Simulation summary

At the r²SCAN level, a (10-13) slab of Cu2 P2 Y1 [P-3m1, No. 164] shows a surface formation energy of 0.89 J m-2.
According to r²SCAN, Ga3 La2 Zn5 [Ibam, No. 72] has a bulk modulus K of 80 GPa.
As measured, Ce1 Ge2 Ru2 (I4/mmm) has an ordered moment of 1.98 μB (for Ce, 1.5 K, neutron powder diffraction) and a saturation moment per atom of 0.38 μB (ThCr2Si2 type, spontaneous moment, approximate). At the r²SCAN level, Ce1 Ge2 Ru2 [I4/mmm, No. 139] shows a largest atomic magnetic moment of 0.90 Bohr magnetons, a net magnetization of 0.12 T, an absolute DOS spin polarization at E_F of 32 % and an energetic preference for ferromagnetism over the lowest-lying alternative ordering of 12 meV per magnetic atom.
According to HSE, Ba1 P2 Sn2 [R-3m, No. 166] has a volume of 27.9 Å³ per atom.
According to HSEsol, Sn1 Te4 Zr1 [Cmc2_1, No. 36] has a theoretical minimum direct energy gap of 0.68 eV, a volumetric mass density of 6.36 g/cm3 and a signed distance to the hull of all other phases (positive above) of 0 meV per atom.
According to r2SCAN+U, Bi2 Mn1 O6 Sc1 [C2/c, No. 15] (remark: the magnetic order is undecided) has a net spin moment of 0.00 μB/atom.
At the r2SCAN+rVV10 level, As1 Se1 Si1 [P-1, No. 2] shows a bulk modulus K of 23 GPa.
At the r²SCAN level, a (11-20) slab of Li5 N3 Ni3 [P-62m, No. 189] (spin polarization neglected) shows a surface formation energy of 0.54 J m-2.
At the r2SCAN+U level, Al1 O6 V2 [P2_1, No. 4] (remark: the magnetic order is undecided) shows a largest atomic magnetic moment of 0.79 Bohr magnetons, a net magnetization of 0.14 T and an energetic preference for ferromagnetism over the lowest-lying alternative ordering of 0.0 meV per magnetic atom.
At the r2SCAN+U level, Cu6 Dy1 Na1 O8 [Pm-3, No. 200] shows a volume of 10.6 Å³ per atom.
At the GGA-PBEsol level, U2Fe3Si [P63/mmc] shows a formation energy from the elements of -0.41 eV per atom.
At the phonons alone in r2SCAN, at 300 K level, C4 Nb3 Ti1 [Cmmm, No. 65] shows a r2SCAN electron mean free path at 300 K, including any spin-orbit correction of 4.0 nm and a resistivity due to electron-phonon scattering at 300 K of 22.16 μΩ·cm.
According to r2SCAN+rVV10, Hf2 Se1 [P6_3/mmc, No. 194] has a volumetric mass density of 11.68 g/cm3, a signed distance to the hull of all other phases (positive above) of -40 meV per atom, a cohesive energy of 6.31 eV per atom and a total density of states (TDOS) at E_F of 0.35 per eV per atom.
According to phonons alone in r2SCAN, at 300 K, As1 Cd1 Pd5 [P4/mmm, No. 123] has a r2SCAN electron mean free path at 300 K, including any spin-orbit correction of 18.8 nm and a resistivity due to electron-phonon scattering at 300 K of 8.61 μΩ·cm.
According to r²SCAN, Ca3 Ge4 Ir4 [I-43m, No. 217] has a bulk modulus K of 133 GPa.
At the DD-RSH-CAM with spin-orbit coupling level, CuAu-type In0.5Ga0.5As shows a theoretical lowest direct band-to-band transition energy minus band gap in DD-RSH-CAM of 0.00 eV.